1. Au3Cd (Pm-3m): r²SCAN G-modulus 16.3 GPa, E-modulus 47.1 GPa, Poisson's ratio 0.44, density 16.2 g/cm3, bulk modulus of elasticity 132 GPa, universal anisotropy index (5G_V/G_R + K_V/K_R − 6) 1.2
2. monoclinic Mg2Pd3Au2 (C2/m): r²SCAN G-modulus 42.7 GPa, E-modulus 115 GPa, Poisson's ratio 0.35, density 11.2 g/cm3, bulk modulus of elasticity 129 GPa, universal anisotropy index (5G_V/G_R + K_V/K_R − 6) 0.89
3. NiRh4Pt4 (I4/mmm): r²SCAN G-modulus 113 GPa, E-modulus 296 GPa, Poisson's ratio 0.30, density 16.2 g/cm3, bulk modulus of elasticity 251 GPa, universal anisotropy index (5G_V/G_R + K_V/K_R − 6) 0.28
4. cubic ScNiRhAl (F-43m): r²SCAN G-modulus 30.9 GPa, E-modulus 87.0 GPa, Poisson's ratio 0.41, density 6.79 g/cm3, bulk modulus of elasticity 159 GPa, universal anisotropy index (5G_V/G_R + K_V/K_R − 6) 16
5. monoclinic TlCr2V3S8 (Cm): r²SCAN G-modulus 38.9 GPa, E-modulus 96.9 GPa, Poisson's ratio 0.24, density 4.61 g/cm3, bulk modulus of elasticity 61.9 GPa, universal anisotropy index (5G_V/G_R + K_V/K_R − 6) 0.38
6. tetragonal Rh2VGe (I4/mmm): r²SCAN G-modulus 89.9 GPa, E-modulus 238 GPa, Poisson's ratio 0.32, density 10 g/cm3, bulk modulus of elasticity 225 GPa, universal anisotropy index (5G_V/G_R + K_V/K_R − 6) 0.56
7. cubic SnP2 (Pa-3): r²SCAN G-modulus 41.9 GPa, E-modulus 106 GPa, Poisson's ratio 0.27, density 4.75 g/cm3, bulk modulus of elasticity 76.5 GPa, universal anisotropy index (5G_V/G_R + K_V/K_R − 6) 0.17
8. orthorhombic CaTiO3 (Imma): r²SCAN G-modulus 105 GPa, E-modulus 266 GPa, Poisson's ratio 0.27, density 4.03 g/cm3, bulk modulus of elasticity 191 GPa, universal anisotropy index (5G_V/G_R + K_V/K_R − 6) 0.16; vs experiment: CaTiO3 (Pnma): shear modulus 106 GPa (ultrasonic interferometry), density 4.05 g/cm³, bulk modulus 171 GPa (high-pressure diffraction); CaTiO3 (perovskite, Pnma): Poisson's ratio 0.25